Calculated properties

monoclinic ZnCo2O4 [P2/m] | Boltzmann equation in r2SCAN | share of the lattice thermal conductivity that is tunnelling between modes at 300 K by the Boltzmann equation in r2SCAN 3.14 % | ratio of the best direction's lattice thermal conductivity to the worst's at 300 K by the Boltzmann equation in r2SCAN 4.13 | lattice thermal conductivity in its worst direction at 300 K by the Boltzmann equation in r2SCAN 3.98 W/(m K) | mean width of the phonons, as a share of their frequency, at 300 K by the Boltzmann equation in r2SCAN 1.96 % | mean lattice thermal conductivity at 300 K by the Boltzmann equation in r2SCAN 10.92 W/(m K)
Zn3BeSe4 [P-43m] | Boltzmann equation in r2SCAN | share of the lattice thermal conductivity that is tunnelling between modes at 300 K by the Boltzmann equation in r2SCAN 0.95 % | ratio of the best direction's lattice thermal conductivity to the worst's at 300 K by the Boltzmann equation in r2SCAN 1.00 | lattice thermal conductivity in its worst direction at 300 K by the Boltzmann equation in r2SCAN 15.97 W/(m K) | mean width of the phonons, as a share of their frequency, at 300 K by the Boltzmann equation in r2SCAN 0.67 % | mean lattice thermal conductivity in r2SCAN at 300 K 16.0 W/(m K)
trigonal GaSi2Se [P3m1] | Boltzmann equation in r2SCAN+rVV10 | share of the lattice thermal conductivity that is tunnelling between modes at 300 K by the Boltzmann equation in r2SCAN 0.64 % | ratio of the lattice thermal conductivity in r2SCAN with dispersion forces at 300 K in the best direction to that in the worst 34.9 | lattice thermal conductivity in its worst direction at 300 K by the Boltzmann equation in r2SCAN 0.93 W/(m K) | mean width of the phonons, as a share of their frequency, in r2SCAN with dispersion forces at 300 K 0.5 % | mean lattice thermal conductivity at 300 K by the Boltzmann equation in r2SCAN 22.07 W/(m K)
tetragonal CuIn2AsTe2 [I-4m2] | Boltzmann equation in r2SCAN+rVV10 | share of the lattice thermal conductivity that is tunnelling between modes at 300 K by the Boltzmann equation in r2SCAN 0.90 % | ratio of the best direction's lattice thermal conductivity to the worst's at 300 K by the Boltzmann equation in r2SCAN 1.50 | lattice thermal conductivity in its worst direction at 300 K by the Boltzmann equation in r2SCAN 6.48 W/(m K) | mean width of the phonons, as a share of their frequency, at 300 K by the Boltzmann equation in r2SCAN 1.36 % | mean lattice thermal conductivity in r2SCAN with dispersion forces at 300 K 8.7 W/(m K)
monoclinic Cu2CdSnTe3S [Cm] | Boltzmann equation in r2SCAN+rVV10 | share of the lattice thermal conductivity that is tunnelling between modes at 300 K by the Boltzmann equation in r2SCAN 1.82 % | ratio of the best direction's lattice thermal conductivity to the worst's at 300 K by the Boltzmann equation in r2SCAN 1.34 | lattice thermal conductivity in its worst direction at 300 K by the Boltzmann equation in r2SCAN 3.30 W/(m K) | mean width of the phonons, as a share of their frequency, at 300 K by the Boltzmann equation in r2SCAN 2.14 % | mean lattice thermal conductivity in r2SCAN with dispersion forces at 300 K 3.9 W/(m K)
Lu2SiO5 [P21/c] | Boltzmann equation in r2SCAN | share of the lattice thermal conductivity that is tunnelling between modes at 300 K by the Boltzmann equation in r2SCAN 10.42 % | ratio of the best direction's lattice thermal conductivity to the worst's at 300 K by the Boltzmann equation in r2SCAN 1.73 | lattice thermal conductivity in r2SCAN at 300 K in the worst direction 2.70 W/(m K) | mean width of the phonons, as a share of their frequency, at 300 K by the Boltzmann equation in r2SCAN 1.97 % | mean lattice thermal conductivity at 300 K by the Boltzmann equation in r2SCAN 3.78 W/(m K); vs measured: Lu2SiO5 (monoclinic C, C2/c): thermal conductivity 5.3 W/(m K) (single crystal)
monoclinic Sb2Te3 [C2/m] | Boltzmann equation in r2SCAN+rVV10 | share of the lattice thermal conductivity that is tunnelling between modes at 300 K by the Boltzmann equation in r2SCAN 10.00 % | ratio of the best direction's lattice thermal conductivity to the worst's at 300 K by the Boltzmann equation in r2SCAN 2.97 | lattice thermal conductivity in its worst direction at 300 K by the Boltzmann equation in r2SCAN 0.63 W/(m K) | mean width of the phonons, as a share of their frequency, at 300 K by the Boltzmann equation in r2SCAN 2.83 % | mean lattice thermal conductivity at 300 K by the Boltzmann equation in r2SCAN 1.18 W/(m K); vs measured: Sb2Te3 (R-3m): thermal conductivity 0.024 W/(cm K), or 2.4 W/(m K) (298 K, lattice part)
orthorhombic Be6SiO8 [Cmc21] | Boltzmann equation in r2SCAN | share of the lattice thermal conductivity that is tunnelling between modes at 300 K by the Boltzmann equation in r2SCAN 0.71 % | ratio of the best direction's lattice thermal conductivity to the worst's at 300 K by the Boltzmann equation in r2SCAN 1.84 | lattice thermal conductivity in r2SCAN at 300 K in the worst direction 67.6 W/(m K) | mean width of the phonons, as a share of their frequency, at 300 K by the Boltzmann equation in r2SCAN 0.25 % | mean lattice thermal conductivity at 300 K by the Boltzmann equation in r2SCAN 91.25 W/(m K)
monoclinic Cu2HgSiTe3Se [Cm] | Boltzmann equation in r2SCAN+rVV10 | share of the lattice thermal conductivity that is tunnelling between modes at 300 K by the Boltzmann equation in r2SCAN 4.93 % | ratio of the best direction's lattice thermal conductivity to the worst's at 300 K by the Boltzmann equation in r2SCAN 1.23 | lattice thermal conductivity in its worst direction at 300 K by the Boltzmann equation in r2SCAN 1.49 W/(m K) | mean width of the phonons, as a share of their frequency, at 300 K by the Boltzmann equation in r2SCAN 3.09 % | mean lattice thermal conductivity in r2SCAN with dispersion forces at 300 K 1.7 W/(m K)
Cd2Sn2SbP3 [C2] | Boltzmann equation in r2SCAN+rVV10 | share of the lattice thermal conductivity that is tunnelling between modes at 300 K by the Boltzmann equation in r2SCAN 0.55 % | ratio of the lattice thermal conductivity in r2SCAN with dispersion forces at 300 K in the best direction to that in the worst 1.2 | lattice thermal conductivity in r2SCAN with dispersion forces at 300 K in the worst direction 7.62 W/(m K) | mean width of the phonons, as a share of their frequency, in r2SCAN with dispersion forces at 300 K 0.8 % | mean lattice thermal conductivity at 300 K by the Boltzmann equation in r2SCAN 8.38 W/(m K)
Pt2TiO6 [P42/mnm] | Boltzmann equation in r2SCAN | share of the lattice thermal conductivity that is tunnelling between modes at 300 K by the Boltzmann equation in r2SCAN 1.39 % | ratio of the lattice thermal conductivity in r2SCAN at 300 K in the best direction to that in the worst 1.3 | lattice thermal conductivity in r2SCAN at 300 K in the worst direction 24.93 W/(m K) | mean width of the phonons, as a share of their frequency, in r2SCAN at 300 K 0.8 % | mean lattice thermal conductivity at 300 K by the Boltzmann equation in r2SCAN 27.52 W/(m K)
trigonal In2Ga4O9 [P-3c1] | Boltzmann equation in r2SCAN | share of the lattice thermal conductivity that is tunnelling between modes at 300 K by the Boltzmann equation in r2SCAN 10.03 % | ratio of the best direction's lattice thermal conductivity to the worst's at 300 K by the Boltzmann equation in r2SCAN 1.37 | lattice thermal conductivity in r2SCAN at 300 K in the worst direction 6.30 W/(m K) | mean width of the phonons, as a share of their frequency, at 300 K by the Boltzmann equation in r2SCAN 2.33 % | mean lattice thermal conductivity at 300 K by the Boltzmann equation in r2SCAN 7.12 W/(m K)
rhombohedral AcBr2F [R3m] | Boltzmann equation in r2SCAN+rVV10 | share of the lattice thermal conductivity that is tunnelling between modes at 300 K by the Boltzmann equation in r2SCAN 1.00 % | ratio of the lattice thermal conductivity in r2SCAN with dispersion forces at 300 K in the best direction to that in the worst 5.9 | lattice thermal conductivity in its worst direction at 300 K by the Boltzmann equation in r2SCAN 0.79 W/(m K) | mean width of the phonons, as a share of their frequency, in r2SCAN with dispersion forces at 300 K 1.7 % | mean lattice thermal conductivity at 300 K by the Boltzmann equation in r2SCAN 3.37 W/(m K)
orthorhombic Sc2TeS2 [Immm] | Boltzmann equation in r2SCAN+rVV10 | share of the lattice thermal conductivity that is tunnelling between modes at 300 K by the Boltzmann equation in r2SCAN 2.50 % | ratio of the best direction's lattice thermal conductivity to the worst's at 300 K by the Boltzmann equation in r2SCAN 1.76 | lattice thermal conductivity in its worst direction at 300 K by the Boltzmann equation in r2SCAN 4.46 W/(m K) | mean width of the phonons, as a share of their frequency, at 300 K by the Boltzmann equation in r2SCAN 3.42 % | mean lattice thermal conductivity at 300 K by the Boltzmann equation in r2SCAN 6.28 W/(m K) | mean lattice thermal conductivity in r2SCAN with dispersion forces at 300 K in grains of 20 nm 2.8 W/(m K)
MgHgSn2P4 [I-4] | Boltzmann equation in r2SCAN+rVV10 | share of the lattice thermal conductivity that is tunnelling between modes at 300 K by the Boltzmann equation in r2SCAN 1.34 % | ratio of the best direction's lattice thermal conductivity to the worst's at 300 K by the Boltzmann equation in r2SCAN 1.25 | lattice thermal conductivity in its worst direction at 300 K by the Boltzmann equation in r2SCAN 3.84 W/(m K) | mean width of the phonons, as a share of their frequency, in r2SCAN with dispersion forces at 300 K 0.9 % | mean lattice thermal conductivity at 300 K by the Boltzmann equation in r2SCAN 4.48 W/(m K)
2H-MoTe2 [P63/mmc] | Boltzmann equation in r2SCAN+D4 | share of the lattice thermal conductivity that is tunnelling between modes at 300 K by the Boltzmann equation in r2SCAN 0.11 % | mean lattice thermal conductivity at 300 K by the Boltzmann equation in r2SCAN 18.41 W/(m K) | mean width of the phonons, as a share of their frequency, at 300 K by the Boltzmann equation in r2SCAN 0.40 % | lattice thermal conductivity in its worst direction at 300 K by the Boltzmann equation in r2SCAN 2.01 W/(m K) | ratio of the best direction's lattice thermal conductivity to the worst's at 300 K by the Boltzmann equation in r2SCAN 13.26; vs measured: thermal conductivity 2.5 W/(m K) (single crystal, along c, 300 K, TDTR)
HfWRe2N6 [Cmcm] | Boltzmann equation in r2SCAN | share of the lattice thermal conductivity that is tunnelling between modes at 300 K by the Boltzmann equation in r2SCAN 0.90 % | ratio of the best direction's lattice thermal conductivity to the worst's at 300 K by the Boltzmann equation in r2SCAN 4.17 | lattice thermal conductivity in its worst direction at 300 K by the Boltzmann equation in r2SCAN 11.00 W/(m K) | mean width of the phonons, as a share of their frequency, at 300 K by the Boltzmann equation in r2SCAN 0.44 % | mean lattice thermal conductivity in r2SCAN at 300 K 32.8 W/(m K)
orthorhombic Sn5TeS4 [Cmc21] | Boltzmann equation in r2SCAN+rVV10 | share of the lattice thermal conductivity that is tunnelling between modes at 300 K by the Boltzmann equation in r2SCAN 7.92 % | mean width of the phonons, as a share of their frequency, at 300 K by the Boltzmann equation in r2SCAN 2.66 % | mean lattice thermal conductivity at 300 K by the Boltzmann equation in r2SCAN 1.66 W/(m K)
ilmenite-type ZnGeO3 [R-3] | Boltzmann equation in r2SCAN | share of the lattice thermal conductivity that is tunnelling between modes at 300 K by the Boltzmann equation in r2SCAN 3.87 % | ratio of the best direction's lattice thermal conductivity to the worst's at 300 K by the Boltzmann equation in r2SCAN 1.49 | lattice thermal conductivity in r2SCAN at 300 K in the worst direction 7.20 W/(m K) | mean width of the phonons, as a share of their frequency, at 300 K by the Boltzmann equation in r2SCAN 1.80 % | mean lattice thermal conductivity at 300 K by the Boltzmann equation in r2SCAN 9.49 W/(m K)
triclinic Li2W4O8I3Br7 [P-1] | Boltzmann equation in r2SCAN+rVV10 | share of the lattice thermal conductivity that is tunnelling between modes at 300 K by the Boltzmann equation in r2SCAN 11.00 % | mean width of the phonons, as a share of their frequency, at 300 K by the Boltzmann equation in r2SCAN 3.30 % | mean lattice thermal conductivity in r2SCAN with dispersion forces at 300 K 2.57 W/(m K)
tetragonal KDyF4 [P4/mmm] | Boltzmann equation in r2SCAN | share of the lattice thermal conductivity that is tunnelling between modes at 300 K by the Boltzmann equation in r2SCAN 5.00 % | ratio of the best direction's lattice thermal conductivity to the worst's at 300 K by the Boltzmann equation in r2SCAN 2.22 | lattice thermal conductivity in its worst direction at 300 K by the Boltzmann equation in r2SCAN 2.92 W/(m K) | mean width of the phonons, as a share of their frequency, in r2SCAN at 300 K 3.8 % | mean lattice thermal conductivity in r2SCAN at 300 K 5.3 W/(m K)
Mg2Mn(CN2)3 [C2/m] | Boltzmann equation in r2SCAN | share of the lattice thermal conductivity that is tunnelling between modes at 300 K by the Boltzmann equation in r2SCAN 5.00 % | mean width of the phonons, as a share of their frequency, at 300 K by the Boltzmann equation in r2SCAN 1.60 %
orthorhombic V2O5 [Pnma] | Boltzmann equation in r2SCAN+rVV10 | share of the lattice thermal conductivity that is tunnelling between modes at 300 K by the Boltzmann equation in r2SCAN 10.28 % | ratio of the best direction's lattice thermal conductivity to the worst's at 300 K by the Boltzmann equation in r2SCAN 4.58 | lattice thermal conductivity in its worst direction at 300 K by the Boltzmann equation in r2SCAN 1.62 W/(m K) | mean width of the phonons, as a share of their frequency, at 300 K by the Boltzmann equation in r2SCAN 2.56 % | mean lattice thermal conductivity in r2SCAN with dispersion forces at 300 K 3.95 W/(m K); vs measured: V2O5 (Pmmn): thermal conductivity 4.4 W/(m K) (298 K)
triclinic Cs5TlSc2(BO3)4 [P-1] | Boltzmann equation in r2SCAN | share of the lattice thermal conductivity that is tunnelling between modes at 300 K by the Boltzmann equation in r2SCAN 40.88 % | ratio of the best direction's lattice thermal conductivity to the worst's at 300 K by the Boltzmann equation in r2SCAN 1.47 | lattice thermal conductivity in its worst direction at 300 K by the Boltzmann equation in r2SCAN 0.47 W/(m K) | mean width of the phonons, as a share of their frequency, at 300 K by the Boltzmann equation in r2SCAN 5.49 % | mean lattice thermal conductivity in r2SCAN at 300 K 0.60 W/(m K)